CaLa5Ag6 (Cmmm) was studied in DFT-r2SCAN, where its interband ε2 (0.5 eV) equals 61, its interband ε2 (0.75 eV) equals 38, its interband ε2 (1 eV) equals 25, its interband ε2 (1.25 eV) equals 16, its interband ε2 (1.5 eV) equals 11 and its interband ε2 (2 eV) equals 11.

Within r2SCAN+rVV10, C8H12Br2O (P-1) is found to have a bulk over shear modulus of 2.04, a longitudinal sound speed of 3.04 km/s, a transverse sound speed of 1.66 km/s, a mean sound speed of 1.85 km/s, a Debye temperature of 261 K and a minimum lattice thermal conductivity of 0.79 W/(m K).

alpha-ytterbium dihydride was studied in r2SCAN + spin-orbit coupling, where its valence spin splitting equals 0.00 meV, its valence spin splitting coefficient α equals 0.00 eV Å, its conduction spin splitting equals 0.00 meV and its conduction spin splitting coefficient α equals 0.00 eV Å.

B2 ZnAu was studied in DFT-r2SCAN, where its volume equals 16 Å³ per atom. As measured, it has a volume of 15.48 Å³/atom (diffraction).

Pt2SnS3 (P-3m1) was studied in DFT-r2SCAN, where its energy of formation equals -0.4 eV per atom.

monoclinic Ga2Ru3Hf2 (C2/m) was studied in DFT-r2SCAN, where its quadrupole coupling size (Ga) equals 35.0 MHz and its highest NQR line (Ga) equals 17.5 MHz.

Within r2SCAN+rVV10, 4H-gallium selenide is found to have a mean electron mass of 0.29 electron masses. In the lab, GaSe (hexagonal, P63/mmc) shows an electron mass of 1.6 m_e (along c).

tetragonal Zn2YGdAs2O2 (P4mm) was studied in DFT-r2SCAN, where its Neel temperature equals 3.6 K, its mean field temperature equals 8.6 K, its Curie Weiss temperature equals -8.1 K, its magnon bandwidth equals 0.65 meV and its fastest magnon speed equals 0.27 km/s.